First-principles data

LiBeN (space group P4/nmm) | r2SCAN+rVV10 | net magnetic moment μ: 0.00 μB/atom
HfSnO4 (space group P2/c, No. 13) | r2SCAN | crystallographic density D_x: 8.27 g/cm^3 | E_hull (compound itself excluded from the hull): 29 meV atom⁻¹ | cohesion energy: 6.30 eV/atom
OsMo2Te4 (space group P-1, No. 2) | r2SCAN+rVV10 | crystallographic density D_x: 8.33 g/cm^3 | E_hull (compound itself excluded from the hull): -23 meV atom⁻¹ | cohesion energy: 4.61 eV/atom
Tl2Sn2S5 (space group C2/c, No. 15) | r2SCAN+rVV10 | V/N: 26.0 Å³ per atom; vs experimental value: volume = 25.97 Å³/atom (diffraction)
BaGaON (space group Pbca, No. 61) | HSE06 | calculated minimum vertical gap between the valence and conduction bands: 3.47 eV
NiCr2O7 (space group P63/m) | r2SCAN+U | formation energy per atom: -1.55 eV/atom
orthorhombic MoO3 | r2SCAN+D4 | bulk modulus B_0: 54 GPa
Cs2AgAl3Te6 (space group C2/c) | r2SCAN | bulk modulus B_0: 23 GPa